First-principles data

* NpPSe in P4/nmm: PET-OMat-S (machine-learned potential) volume per atom 21 A^3/atom
* GeH3Cl in Cmc21, P = 2 GPa: HSE06+D3 volume per atom 14 A^3/atom
* Ba2SrIn2As4 in C2/m, (001) plane strained biaxially by +2.4%: hybrid DFT (HSE06) volume per atom 31 A^3/atom
* AgBC4N4 in P-43m, P = 6 GPa: DFT (PBEsol) volume per atom 17 A^3/atom
* InZrN2 in Fd-3m: DFT (r2SCAN) volume per atom 13 A^3/atom
* AlBN2 in P-4m2, (110) plane strained biaxially by +1.5%: DFT (PBEsol) volume per atom 8 A^3/atom
* Nb2Cu in P63/mmc, P = 10 GPa: MACE-MPA-0 (machine-learned potential) volume per atom 15 A^3/atom
* ScHfNi4Si2 in Amm2: SevenNet-0 (machine-learned potential) volume per atom 14 A^3/atom
* KGdTe4 in P4/nbm: LDA+U volume per atom 32 A^3/atom [measured: volume = 33.85 Å³/atom (diffraction)]
* Co2Pt2PdNi in P4mm: DFT (PBEsol) volume per atom 13 A^3/atom
* CO2-III in Cmce, at 4 GPa: r2SCAN+D3(BJ) volume per atom 11 A^3/atom [measured: CO2 (Pa-3) at ambient pressure: volume = 14.82 Å³/atom (150 K, diffraction)]
* Gd2Rh3Al in R-3m: hybrid DFT (HSE06) volume per atom 18 A^3/atom
* Cs2CoSeSF in Cm, uniaxially strained by +1% along [11-20]: DFT (PBEsol) (remark: doubtful: it relaxed to a cell whose proportions differ from the given one's by over 8%) volume per atom 22 A^3/atom
* V5W2Cr in I4/mmm: DFT (r2SCAN) volume per atom 14 A^3/atom
* Ca2Sc2O5 in Pbam, P = 6 GPa: OFR2 volume per atom 12 A^3/atom
* TiSe in Pnma, -3.6% biaxial strain in the (001) plane: DFT (LDA) volume per atom 16 A^3/atom [measured: unstrained TiSe (Pnma): volume = 17.56 Å³/atom (diffraction)]